1. cubic CTi: vdW-DF2 (remark: doubtful: it includes the strain energy of another functional's geometry) formation energy per atom -0.94 eV/atom; vs measured: formation enthalpy = -184.1 kJ/mol (298.15 K, oxygen bomb calorimetry)
2. CdSc<sub>3</sub> (P6<sub>3</sub>/mmc, #194), (0001) facet, film thickness 15.6 Å: GGA-PBEsol DOS near E<sub>F</sub> (about ±0.2 eV) 1.712 states/eV per atom
3. Ge<sub>3</sub>Si<sub>5</sub> (P3m1, #156), neutral germanium vacancy (V<sub>Ge</sub>) (site 1 of 3), cell size N<sub>atoms</sub> = 32: vdW-DF-C09 net μ<sub>spin</sub> per cell 0.022 μ_B, maximum local spin moment 0.013 μ_B
4. Al<sub>4</sub>Sr (I4/mmm, #139): PBE+D3(BJ) (remark: doubtful: it includes the strain energy of another functional's geometry) formation energy per atom -0.20 eV/atom
5. ordered HfS0.5Se0.5Te (Cm, #8), neutral interstitial Te, 36-atom supercell, referenced to the pure elements: DFT-LDA (remark: doubtful: it includes the strain energy of another functional's geometry) formation energy 1.84 eV
6. Mo<sub>2</sub>NbTi (Imm2, #44), (010) facet, film thickness 8.8 Å: DFT-LDA E<sub>vac</sub> − E<sub>F</sub> 4.33 eV
7. GeSn3O8 (Immm), P substituting for O (site 3 of 3), 1 in 16: r2SCAN+rVV10 net μ<sub>spin</sub> per cell 1 μ_B, maximum local spin moment 0.399 μ_B
8. BiSi15 (P1), middle pair: WC (remark: doubtful: it includes the strain energy of another functional's geometry) pair interaction energy (negative = attractive) 0.312 eV
9. CGeSi<sub>2</sub> (P-4m2, #115): optB88-vdW DOS near E<sub>F</sub> (about ±0.2 eV) 0.085 states/eV per atom
10. C<sub>3</sub>Nb<sub>4</sub> (R-3m, #166), (11-20) facet, film thickness 7.8 Å: GGA-PBEsol DOS near E<sub>F</sub> (about ±0.2 eV) 0.620 states/eV per atom
11. InP (P4/nmm, #129), two-dimensional (2D) nanosheet, 4 layers thick: PBE+D3 (remark: doubtful: it includes the strain energy of another functional's geometry) energy of cleavage 0.67 J/m²
12. SnHf3O8 (P3m1), neutral Sn-on-Hf antisite (site 3 of 3), 36-atom cell: DFT-LDA calculated largest spacing between adjacent energy levels near the Fermi level 3.229 eV, calculated occupied-unoccupied gap 3.229 eV
13. MgS<sub>3</sub>TeZn<sub>3</sub> (Amm2, #38): GGA-PBE formation energy per atom -0.84 eV/atom
14. Mg<sub>6</sub>S<sub>5</sub>Se (P3m1, #156), antimony substitutional on selenium (Sb<sub>Se</sub>), site fraction 1/4: mBJ (remark: doubtful: the moment doesn't fit the electron count, so bands are partly filled on this k-mesh) net μ<sub>spin</sub> per cell 0.778 μ_B, maximum local spin moment 0.254 μ_B
15. AlInO3 (P63/mmc), (10-10) surface, 5.6 Å film: GGA-PBEsol ionization potential (IP) 6.07 eV
16. Al<sub>4</sub>As<sub>3</sub>GaSb<sub>2</sub> (R3m, #160): rSCAN m<sub>h</sub>* (harmonic average over directions) 0.200 m0
17. Ga2Al3As5 (Cm), (11-20) surface, 4.0 Å film: DFT-LDA CBM depth below vacuum 3.76 eV
18. C<sub>3</sub>GeSi<sub>3</sub>Sn (R3m, #160), neutral hydrogen interstitial (H<sub>i</sub>), cell size N<sub>atoms</sub> = 32: GGA-PBE DOS near E<sub>F</sub> (about ±0.4 eV) 0.112 states/eV per atom
19. IrPd2NiSi2 (P3m1, trigonal), (11-20)-oriented surface, 4.0 Å thick film: GGA-PBE E<sub>vac</sub> − E<sub>F</sub> 4.81 eV
20. N<sub>6</sub>Sc<sub>5</sub>Y (P2/m, #10): mBJ calculated electronic band gap 0.91 eV
21. rock-salt PbSe (Fm-3m, #225): r²SCAN cell volume per atom 29.5 Å^3/atom; vs measured: volume = 28.45 Å³/atom (120 K, diffraction)
22. Co2GaAl, (110) film, about 8 Å thick: GGA-PBE DOS near E<sub>F</sub> (about ±0.2 eV) 0.727 states/eV per atom
23. B20-type GeMn, (001) facet, film thickness 4.6 Å: RPBE E<sub>vac</sub> − E<sub>F</sub> 4.22 eV
24. BiPd (P6<sub>3</sub>/mmc, #194), neutral hydrogen interstitial (H<sub>i</sub>), cell size N<sub>atoms</sub> = 32: GGA-PBE DOS near E<sub>F</sub> (about ±0.4 eV) 0.448 states/eV per atom